First-principles data

formula  space group  case  method  remark  result  lab value
TbAgTe2  P-421m  -  DFT-HSE06  not the ground state  calculated bandgap energy 1.5 eV  -
rhombohedral CoPtNi3  No. 160  -  PET-OMat-S (machine-learned potential)  -  G_Hill 96.18 GPa; E_Hill 250.2 GPa; elastic modulus C11 375.7 GPa; elastic modulus C12 150.6 GPa; elastic modulus C13 117.9 GPa; elastic modulus C33 364.3 GPa  -
CsCuSe  Cmcm  neutral Se vacancy, 36-atom cell, from the pure elements  MACE-MPA-0+D3(BJ) (machine-learned potential)  -  defect formation energy 3.4 eV  -
wolframite-type GaTaO4  P2/c  C substituting for O (next to 2 Ga and 1 Ta), 1 in 16  r²SCAN+D3(BJ)-ATM  -  calculated maximum gap around the Fermi energy 2.465 eV; calculated energy gap between occupied and unoccupied states 2.465 eV  undoped GaTaO4 (P2/c): band gap 4.61 eV (powder, diffuse reflectance)
triclinic La2Cu2P3  No. 2  point defect C_P (8-fold site), 1 in 12  DFT-r2SCAN  -  DOS near E_F (about ±0.4 eV) 0.293 states/eV per atom  -
(10-10)-oriented hexagonal Hf2Zr7 surface  No. 189  22.4 Å film  WC  -  work function 3.6 eV  -
thortveitite-type Sc2Si2O7  -  point defect C_Si, 1 in 6  DFT-r2SCAN  -  substitutional energy 6.6 eV  -
monoclinic CaThI6  No. 12  -  DFT-r2SCAN  -  electron band mass 1.07 mₑ  -
(100)-oriented tetragonal IrPdZnSn surface  No. 119  6.2 Å film  DFT-PBEsol  -  work function 4.6 eV  -
(101)-oriented tetragonal La4YGa5 surface  No. 123  14.4 Å film  DFT-r2SCAN  doubtful  DOS near E_F (about ±0.2 eV) 0.573 states/eV per atom  -
orthorhombic MgY2Rh4P3  No. 21  point defect Hf_Y, 1 in 6  PET-OMAD-S (machine-learned potential)  -  substitutional energy 0.9 eV  -
tetragonal HfTi3Mo4N4  No. 107  -  MACE-MPA-0 (machine-learned potential)  -  mean atomic volume 12 Å^3/atom  -
rhombohedral Hf3TiAl8  No. 160  point defect Nb_Hf (next to 12 Al, 1 Hf and 3 Ti), 1 in 12  DFT-PBEsol  -  DOS near E_F (about ±0.4 eV) 0.445 states/eV per atom  -
Ba2Sr7  -  slab model of the (10-11) surface, about 10 Å thick ({811} on the underlying cubic axes), with Eu for the outermost Sr  HISS  doubtful: this k-mesh is coarse for a metal  work function 2.5 eV  -
orthorhombic MnCo10Ni  No. 25  -  HSEsol  doubtful: the result may owe much to the strain of another method's geometry  magnetic moment per atom 1.8 Bohr magnetons per atom  -
PdZn7  Fm-3m  neutral Zn vacancy (next to 2 Pd and 10 Zn), 32-atom cell  r²SCAN+rVV10  -  DOS near E_F (about ±0.4 eV) 0.227 states/eV per atom  -
monoclinic BaMgSiS4  No. 11  point defect Sb_Mg, 1 in 4  DFT-r2SCAN  -  substitutional energy 4.1 eV  -
beta-Mn3Al9Si  -  -  SOGGA11  doubtful  formation energy per atom -0.3 eV atom⁻¹  -
(110)-oriented tetragonal Mg3Pd2In surface  No. 123  8.7 Å film  HISS  doubtful: it includes the strain energy of another functional's geometry  specific surface energy 1.0 J m⁻²  -
rhombohedral Na3CaTa4N8  No. 166  -  PET-MAD-S 1.6 (machine-learned potential)  -  G_Hill 116.6 GPa; E_Hill 283.2 GPa; elastic modulus C11 426.5 GPa; elastic modulus C12 101.4 GPa; elastic modulus C13 58.42 GPa; elastic modulus C33 255.3 GPa  -
Cd2ZnSeTe2  I-4m2  (100) surface, 11.0 Å film  Stillinger-Weber (force field)  -  specific surface energy 0.7 J m⁻²  -
ZrAg4  -  slab model of the (110) surface, about 14 Å thick ({210} on the underlying cubic axes), with Au for the outermost Ag  DFT (LDA)  -  calculated bandgap energy 0.0 eV  -
cubic IrSn2  No. 225  vanadium substitutional on tin, 1 in 16  DFT-r2SCAN  -  cell length a 6.329 Å; avg. dopant–NN distance (4 neighbors) 2.583 Å; ΔV/V (per-atom volumes) -1.536 %  -
Mg5AgIn4  P4/mmm  (110) surface, 4.6 Å film  DFT-r2SCAN  -  DOS near E_F (about ±0.2 eV) 0.418 states/eV per atom  -